Compound & Symmetry & observed & Method & Remark & Bulk modulus [GPa] \\
\hline
Hf4C3N & Pm-3m, No. 221 & - & PET-MAD-S 1.6 (machine-learned potential) & - & 222 \\
ordered Mg0.5Zn0.5F2 & I4_1md, No. 109 & - & SevenNet-l3i5 (machine-learned potential) & - & 94 \\
Fe3Co2NiSn6 & Cmmm, No. 65 & - & MACE-MPA-0 (machine-learned potential) & - & 116 \\
Fe3Co2Pd & Cmmm, No. 65 & - & EAM (force field) & doubtful: it relaxed to a cell whose proportions differ from the given one's by over 8% & 184 \\
InGa2B3N3P3 & P31m, No. 157 & - & PET-MAD-S 1.6 (machine-learned potential) & - & 154 \\
ordered Zn0.5Cd0.5Rh2O4 & F-43m, No. 216 & - & PBEsol & - & 189 \\
CsRbSnF6 & P3m1, No. 156 & - & PBEsol & - & 23 \\
Ge3Si7 & Imm2 & - & GFN1-xTB (tight binding) & - & 80 \\
ordered Ta0.5Nb0.5WMo & Amm2, No. 38 & - & SevenNet-0 (machine-learned potential) & - & 237 \\
ordered CdSe0.5S0.5 & P-4m2, No. 115 & - & PBE & - & 49 \\
zinc-blende AlP & F-43m & bulk modulus = 95 GPa & PBE & - & 83 \\
FePd & P6_3/mmc, No. 194 & - & PBEsol & - & 193 \\
ZrMoN2 & P-6m2, No. 187 & - & PBE & - & 279 \\
FeCo3 & P2/m, No. 10 & - & SevenNet-0 (machine-learned potential) & - & 98 \\
Hf2Nb2Mo2C5 & Cm & - & SevenNet-0 (machine-learned potential) & - & 233 \\
ordered Al1.5Ga0.5BP3 & Pm, No. 6 & - & SevenNet-0+D3(BJ) (machine-learned potential) & - & 100 \\
ScAlInGaO6 & R3, No. 146 & - & PBEsol & - & 199 \\
ordered Hf1.5Ti0.5NbN3 & C2/m, No. 12 & - & PET-OMAD-S (machine-learned potential) & - & 257 \\
ordered CdS0.5Te0.5 & P-4m2, No. 115 & - & PBEsol & - & 50 \\
2H-SiC & P63mc & SiC (phase not stated): bulk modulus = 220 GPa (approximate) & PET-OMat-S (machine-learned potential) & - & 209 \\
B2PN & P-4m2 & - & GFN1-xTB (tight binding) & - & 235 \\
CaZn2Cu3 & Cmmm, No. 65 & - & PET-MAD-S 1.6 (machine-learned potential) & - & 82 \\
ordered Na0.5Li3.5B2O5 & P1, No. 1 & - & MACE-MPA-0 (machine-learned potential) & - & 50 \\
ordered AlP0.75As0.25 & R3m, No. 160 & - & PBE & - & 79 \\
Pd & - & bulk modulus = 195.4 GPa (0 K, low-temperature limit) & PET-OMAD-S (machine-learned potential) & - & 206 \\
ordered NaTa0.5Nb0.5O3 & R3, No. 146 & - & MACE-MPA-0 (machine-learned potential) & - & 111 \\
CaMgMn3O8 & Cm, No. 8 & - & MACE-MPA-0 (machine-learned potential) & - & 119 \\
KRb2Bi & F-43m, No. 216 & - & PBE+D3 & - & 10 \\
ordered Al0.75Ga0.25P0.5As0.5 & Pm, No. 6 & - & PBEsol & - & 79 \\
ordered NaZn0.75Hg0.25As & I-42m, No. 121 & - & PET-OMat-S (machine-learned potential) & - & 36 \\
PbSiGe2 & Cm, No. 8 & - & PBE & doubtful: differences from other cells or methods may come from unequal k-meshes, smearings or other settings & 49 \\
ordered Cs2HgTe0.5S1.5 & Pm, No. 6 & - & PET-MAD-S 1.6 (machine-learned potential) & - & 14 \\